Simulation summary

HfZr2TiO8 (hafnium zirconium titanium oxide) (#21), (001) plane strained biaxially by -2% by LDA (remark: doubtful) -> hole effective mass (harmonic mean over directions) 2.394 m₀
PtTe2 (platinum ditelluride), 2D sheet, biaxially strained in plane by +2% by optB88-vdW -> calculated lowest direct bandgap 0.968 eV
SrPbTi2O6 (I4mm), on the lattice of BaSrTi2O6 by PBEsol (remark: doubtful) -> hole effective mass (harmonic mean over directions) 1.043 m₀
MoC (molybdenum monocarbide) (#156), (0001) plane strained biaxially by +3% by LDA (remark: doubtful) -> energy relative to the unstrained structure 37.44 meV atom⁻¹
Sc2InN3 (Immm), -1% uniaxial strain along [010] by PBE -> energy relative to the unstrained structure 0.983 meV atom⁻¹, uniaxial normal stress (compression negative) -2.525 GPa
SnBaO2S (#123) by r2SCAN+D3(BJ) -> formation energy per atom -1.90 eV per atom
InGa2PSb2 (I-4m2) by PET-MAD-S 1.6 (machine-learned potential) -> volume 27.7 A^3/atom
NbTaAsP (#44) by PBEsol -> density of states N(E) averaged over approximately EF ± 0.2 eV 0.163 states/eV per atom, mean magnitude of the group velocity on the Fermi surface 3.508 10⁵ m/s
NiPS3 (nickel thiophosphate) (#12) by LDA (remark: doubtful: the gap is so narrow that the bands may be inverted) -> hole effective mass (harmonic mean over directions) 0.687 m₀
NaCl-type zinc telluride by LDA -> volume 22.6 A^3/atom; vs experiment: ZnTe (F-43m): volume = 28.08 Å³/atom (diffraction)
Pb3MgS2Se2 (#8) by PET-OMAD-S (machine-learned potential) (remark: without LO-TO splitting) -> highest Γ-point phonon frequency 212 1/cm
VSi5C6 (#115), uniaxial strain ∥ [001]: +1.5% by PBEsol -> mean transverse strain ε_trans -0.419 %